MgCd2HgTe4 (space group Pm) by PBE0 (remark: without LO-TO splitting) => top zone-centre optical mode 249 cm^-1
SnGe₃Si₆ (space group I4̄m2, No. 119), -2% [110] uniaxial strain by PET-MAD-S 1.6 (machine-learned potential) (remark: without LO-TO splitting) => top zone-centre optical mode 478 cm^-1
LiYAuTl (space group F4̄3m, No. 216) by DFT-LDA (remark: without LO-TO splitting) => top zone-centre optical mode 309 cm^-1
Sc₂CuPdAl₂ (space group C2/m, No. 12) by r²SCAN (remark: without LO-TO splitting) => top zone-centre optical mode 422 cm^-1
CsRbAuSb (space group P2₁/m, No. 11), using the CsRbAgSb cell parameters by r²SCAN (remark: without LO-TO splitting) => top zone-centre optical mode 171 cm^-1
Ca2Pd3Au (space group R-3m) by HSE (remark: without LO-TO splitting) => top zone-centre optical mode 228 cm^-1
C (space group Fd3̄m, No. 227), -1.2% [111] uniaxial strain by r2SCAN+D4 (remark: without LO-TO splitting) => top zone-centre optical mode 1367 cm^-1; vs lab value: unstrained C (diamond, Fd-3m): highest zone-centre phonon = 1333 cm⁻¹ (single crystal, confocal micro-Raman)
SrMgPtGe2 (space group I-4m2), +1.5% biaxial strain in the (001) plane by GGA-PBEsol (remark: without LO-TO splitting) => top zone-centre optical mode 282 cm^-1
Ca₂AuP (space group Fm3̄m, No. 225) by DFT-LDA (remark: without LO-TO splitting) => top zone-centre optical mode 207 cm^-1
La2NiN2 (space group I4/mmm) by HSE (remark: without LO-TO splitting) => top zone-centre optical mode 536 cm^-1
Ru₃Ga (space group Fm3̄m, No. 225) by HSE (remark: without LO-TO splitting) => top zone-centre optical mode 212 cm^-1
ZnBiI (space group Cmcm, No. 63), -1.6% [001] uniaxial strain by DFT-LDA (remark: without LO-TO splitting) => top zone-centre optical mode 200 cm^-1
SrPb₂Se₃ (space group P3̄m1, No. 164) by PET-MAD-S 1.6 (machine-learned potential) (remark: without LO-TO splitting) => top zone-centre optical mode 166 cm^-1
BaCaPdGa (space group R3m, No. 160) by GGA-PBEsol (remark: without LO-TO splitting) => top zone-centre optical mode 191 cm^-1
palmierite-type Sr₃V₂O₈, (0001) biaxial strain, ε∥ = -3.6%, ε⊥ = 0 by r²SCAN (remark: without LO-TO splitting) => top zone-centre optical mode 931 cm^-1
CuAgIn₄ (space group P4/mmm, No. 123), using the AuAgIn₄ cell parameters by SevenNet-l3i5 (machine-learned potential) (remark: without LO-TO splitting) => top zone-centre optical mode 126 cm^-1
CuMn₂InTe₄ (space group I4̄2m, No. 121) by GGA-PBEsol (remark: without LO-TO splitting) => top zone-centre optical mode 201 cm^-1
Hf₂TiMnAl₃ (space group P6mm, No. 183), -1% [112̄0] uniaxial strain by GGA-PBEsol (remark: without LO-TO splitting) => top zone-centre optical mode 513 cm^-1
gamma-TiCu (space group P4/nmm), +1.5% shear strain between [100] and [001] by HSE (remark: without LO-TO splitting) => top zone-centre optical mode 321 cm^-1
3R-MoSe₂ (space group R3m, No. 160), -0.8% [0001] uniaxial strain by r2SCAN+D3(BJ) (remark: without LO-TO splitting) => top zone-centre optical mode 354 cm^-1; vs lab value: MoSe2 (bilayer, P63/mmc): highest zone-centre phonon = 354 cm⁻¹ (few layers, 2 layers, 4 K, near-resonant Raman)
Cu2InGaTe4 (space group I-4), +1.5% biaxial strain in the (110) plane by GGA-PBEsol (remark: without LO-TO splitting) => top zone-centre optical mode 191 cm^-1
BaBiO2Cl (space group I4mm) by r²SCAN (remark: without LO-TO splitting) => top zone-centre optical mode 431 cm^-1
SrZnSn (space group P6₃/mmc, No. 194) by HSE (remark: without LO-TO splitting) => top zone-centre optical mode 190 cm^-1
SrN₆ (space group Fddd, No. 70), at a pressure of 2.5 GPa by r²SCAN (remark: without LO-TO splitting) => top zone-centre optical mode 2202 cm^-1
ZrAl₂ (space group P6/mmm, No. 191) by HSE (remark: without LO-TO splitting) => top zone-centre optical mode 412 cm^-1
Cu2Ge2STe3 (space group R3m) by GGA-PBEsol (remark: without LO-TO splitting) => top zone-centre optical mode 205 cm^-1
Sc₇In (space group Fm3̄m, No. 225) by SOGGA (remark: without LO-TO splitting) => top zone-centre optical mode 232 cm^-1
TiIn₃ (space group I4/mmm, No. 139) by HSE12s (remark: without LO-TO splitting) => top zone-centre optical mode 201 cm^-1
Sb₂S₂Se (space group R3m, No. 160) by rev-vdW-DF2 (remark: without LO-TO splitting) => top zone-centre optical mode 257 cm^-1
Rh₂CuGe (space group Fm3̄m, No. 225) by r²SCAN (remark: without LO-TO splitting) => top zone-centre optical mode 229 cm^-1
BaMg₂As₂O₈ (space group R3̄, No. 148), at a pressure of 1.5 GPa by r²SCAN (remark: without LO-TO splitting) => top zone-centre optical mode 915 cm^-1
RbKCa₂As₂ (space group P4mm, No. 99) by PET-OMat-S (machine-learned potential) (remark: without LO-TO splitting) => top zone-centre optical mode 214 cm^-1